{"formula": "KMgYN2", "sg": "P-4m2", "case": "at 2 GPa", "xc": "DFT-PBEsol", "volume [Å³/atom]": 20.2}
{"formula": "rock-salt YS", "sg": "Fm-3m", "xc": "PET-OMat-S (machine-learned potential)", "volume [Å³/atom]": 21.1, "measured": "volume 20.65 Å³/atom (diffraction)"}
{"formula": "beta-NiZn", "sg": "Pm-3m", "xc": "WC", "volume [Å³/atom]": 11.5, "measured": "volume 12.30 Å³/atom (diffraction)"}
{"formula": "ordered GaAs0.5Sb0.5", "sg": "R3m", "case": "under uniaxial strain of +3% in the [0001] direction", "xc": "DFT (r2SCAN)", "volume [Å³/atom]": 26.3}
{"formula": "ordered Mg0.25Zn0.25Cd0.5O", "sg": "Cmc21", "case": "ε_biax = -3.6% in the (010) plane", "xc": "DFT (r2SCAN)", "volume [Å³/atom]": 13.6}
{"formula": "spinel LiTi2O4", "case": "ε_biax = +1.5% in the (001) plane", "xc": "GFN1-xTB (tight binding)", "volume [Å³/atom]": 8.1, "measured": "unstrained LiTi2O4 (Fd-3m): volume 10.55 Å³/atom (diffraction)"}
{"formula": "W3MoTe8", "sg": "Pm", "case": "-1% uniaxial strain along [100]", "xc": "PBE+D3(BJ)", "volume [Å³/atom]": 24.5}
{"formula": "RhCu2Al6", "sg": "P2/m", "xc": "PET-OMAD-S (machine-learned potential)", "volume [Å³/atom]": 16.1}
{"formula": "TaNb2C3", "sg": "Immm", "xc": "DFT-PBE", "volume [Å³/atom]": 11.2}
{"formula": "SiO2", "sg": "P6322", "xc": "DFT (r2SCAN)", "volume [Å³/atom]": 15.7, "measured": "SiO2 (P3121): volume 12.58 Å³/atom (diffraction)"}
{"formula": "ordered Cd0.75Hg0.25S0.5Se0.5", "sg": "Cm", "xc": "DFT (r2SCAN)", "volume [Å³/atom]": 27.3}
{"formula": "CrC", "sg": "Fm-3m", "xc": "DFT (LDA)", "volume [Å³/atom]": 8.0}
{"formula": "beta1-Ni3Si", "xc": "DFT (r2SCAN)", "volume [Å³/atom]": 10.4}
{"formula": "Mo6PbS8 Chevrel phase", "xc": "PET-OMat-S (machine-learned potential)", "volume [Å³/atom]": 19.3, "measured": "volume 18.63 Å³/atom (diffraction)"}
{"formula": "InSbPAs", "sg": "Pmm2", "xc": "PET-OMAD-S (machine-learned potential)", "volume [Å³/atom]": 22.2}
{"formula": "YRu3Al2", "sg": "P6/mmm", "xc": "MACE-MPA-0 (machine-learned potential)", "volume [Å³/atom]": 16.8}
{"formula": "GeHgTe2", "sg": "R-3m", "xc": "DFT-PBEsol", "volume [Å³/atom]": 26.2}
{"formula": "RbGa3", "sg": "I-4m2", "case": "ε_biax = +1.2% in the (100) plane", "xc": "SevenNet-0+D3(BJ) (machine-learned potential)", "volume [Å³/atom]": 25.1}
{"formula": "InSe", "sg": "F-43m", "xc": "r2SCAN+D4", "volume [Å³/atom]": 34.2}
{"formula": "TaCrC2", "sg": "P-6m2", "xc": "MACE-MPA-0 (machine-learned potential)", "volume [Å³/atom]": 11.6}
{"formula": "TmVMn4Fe7", "sg": "Imm2", "xc": "DFT-PBE", "volume [Å³/atom]": 12.4}
{"formula": "Cd3SSe2", "sg": "Cm", "xc": "MACE-MPA-0 (machine-learned potential)", "volume [Å³/atom]": 28.9}
{"formula": "HfSnO4", "sg": "P-421m", "xc": "DFT (r2SCAN)", "volume [Å³/atom]": 12.3}
{"formula": "ordered Sn0.125Si0.875C", "sg": "P3m1", "case": "ε_biax = +1.6% in the (0001) plane", "xc": "DFT (r2SCAN)", "volume [Å³/atom]": 11.3}